First-principles data

compound & symmetry & system & experimental value & method & bulk modulus B$_{0}$ [GPa] \\
\hline
Pt$_{3}$Cu$_{7}$ & Amm2, No. 38 & - & - & MACE-MPA-0 (machine-learned potential) & 162 \\
Sc$_{2}$FeAl$_{4}$Si$_{2}$ & I4/mmm, No. 139 & - & - & SevenNet-l3i5 (machine-learned potential) & 101 \\
In5Al2N3As4 & R3m & - & - & PET-OMAD-S (machine-learned potential) & 77 \\
NbNi7 & P-6m2 & - & - & SevenNet-l3i5 (machine-learned potential) & 210 \\
Cs2NaGaBr6 & Fm-3m & on the lattice of Cs2NaInBr6 & - & PET-MAD-S 1.6+D3(BJ) (machine-learned potential) & 15 \\
PdIn & C2/m & - & - & HSE06 & 114 \\
Mo2B & P-31m & - & Mo2B (I4/mcm): bulk modulus 310 GPa (powder, XRD in a diamond anvil cell to 40 GPa) & SevenNet-l3i5 (machine-learned potential) & 293 \\
Y3As2 & R-3m & - & - & PBEsol & 59 \\
Bi$_{2}$S$_{2}$Se & R$\bar{3}$m, No. 166 & - & - & rev-vdW-DF2 & 35 \\
lutetium polonide & P6$_{3}$/mmc, No. 194 & - & - & r2SCAN & 57 \\
Ga$_{6}$Al$_{2}$As$_{5}$Sb$_{3}$ & R3m, No. 160 & - & - & PET-OMAD-S (machine-learned potential) & 56 \\
NaHfPO$_{5}$ & C2/c, No. 15 & - & - & SevenNet-0+D3(BJ) (machine-learned potential) & 78 \\
AgInP$_{2}$SeS$_{5}$ & P1, No. 1 & - & - & PET-MAD-S 1.6+D3(BJ) (machine-learned potential) & 29 \\
Pb$_{2}$AsP & Amm2, No. 38 & - & - & PET-MAD-S 1.6 (machine-learned potential) & 45 \\
AgNa$_{2}$Cl$_{3}$ & P$\bar{3}$m1, No. 164 & - & - & PBEsol & 34 \\
MgV2TaO6 & R3 & - & - & CHGNet 0.3.0 (machine-learned potential) & 110 \\
CsPH & P1 & - & - & r2SCAN & 10 \\
Nb$_{2}$Co$_{2}$GaBi & I$\bar{4}$2d, No. 122 & - & - & PBEsol & 167 \\
Pd & Fm-3m & - & bulk modulus 189 GPa (isothermal) & r2SCAN & 184 \\
MgP2O6 & P-31m & - & - & HSE06 & 191 \\
TlCdSbBr$_{6}$ & P312, No. 149 & - & - & PET-OMAD-S (machine-learned potential) & 16 \\
CuAl$_{3}$As$_{2}$Se$_{2}$ & P$\bar{4}$m2, No. 115 & - & - & r2SCAN & 74 \\
Co$_{4}$Ga & I4/m, No. 87 & - & - & PBEsol & 210 \\
Ni & R-3m & - & Ni (Fm-3m): bulk modulus 177.3 GPa (soft) & PBEsol & 229 \\
FeIrMnGa & F$\bar{4}$3m, No. 216 & - & - & PBEsol & 197 \\
NbRu5CoAl5 & I-4m2 & - & - & SevenNet-l3i5 (machine-learned potential) & 212 \\
NiCu$_{2}$Al$_{4}$ & Cmmm, No. 65 & - & - & BEEF-vdW & 117 \\
Ga$_{2}$PSb & P3m1, No. 156 & - & - & PET-MAD-S 1.6 (machine-learned potential) & 61 \\
Sr$_{3}$CaO$_{4}$ & Pm$\bar{3}$m, No. 221 & - & - & PBEsol+U & 98 \\
aluminum monoxide & Imm2, No. 44 & - & - & r2SCAN & 114 \\
Co$_{2}$CuAl$_{3}$ & P3m1, No. 156 & - & - & EAM (force field) & 81 \\
Al4PAsSb2 & Amm2 & at 1 GPa & - & MACE-MPA-0 (machine-learned potential) & 71 \\